1. strontium aluminum hafnium oxide SrAl6HfO12 (C2), under biaxial strain of +0.75% in the (001) plane: DFT (PBE) volume 12.9 Å³/atom
2. pseudobrookite magnesium dititanate, under biaxial strain of +2% in the (001) plane: SevenNet-l3i5 (machine-learned potential) energy relative to the unstrained cell 9.563 meV/atom, mean in-plane stress, positive in tension 6.390 GPa
3. berlinite (aluminium phosphate): DFT (PBEsol) static dielectric constant 4.6; vs expt.: static permittivity = 4.6 (single crystal, along a, clamped)
4. 2H-tungsten diselenide (P6_3/mmc), under biaxial strain of +0.75% in the (0001) plane: rev-vdW-DF2 mean electron effective mass 0.50 m_e
5. MnAu2 (I4/mmm), +3% biaxial strain in the (001) plane, other dimensions held: DFT (PBE) density of states within about 0.2 eV of the Fermi level 0.342 states/eV per atom, mean Fermi velocity 7.927 10⁵ m/s, spin polarisation near the Fermi level -8.59 %, largest spin moment on one atom 4.376 μB; vs expt.: unstrained MnAu2 (I4/mmm): ordered moment = 3.6 μB (powder, for Mn, 0 K, neutron diffraction)
6. lanthanum aluminum indium nitride LaAlInN3 (P3m1): DFT-LDA hole mass (harmonic mean over directions) 0.646 m_e
7. aluminum indium gallium nitride Al4In7GaN12 (P3m1): r2SCAN meta-GGA mean electron effective mass 0.12 m_e
8. aluminum gallium phosphide AlGa3P4 (P-43m), under biaxial strain of -3% in the (001) plane: DFT (PBEsol) lowest optical phonon at the zone centre (negative if imaginary) 89.18 cm⁻¹
9. Ta2CSi (R-3m): DFT (PBE) volume 14.2 Å³/atom
10. B2 WMo: DFT-LDA density of states within about 0.2 eV of the Fermi level 0.525 states/eV per atom, mean Fermi velocity 6.331 10⁵ m/s
11. GdIn3 (Pm-3m): CHGNet 0.3.0 (machine-learned potential) bulk modulus 57 GPa
12. silicon carbide (P3m1), under biaxial strain of -0.75% in the (0001) plane: PBE0@PBE theoretical smallest direct gap 4.565 eV; vs expt.: unstrained SiC (3C, F-43m): smallest direct gap = 6.0 eV (298 K)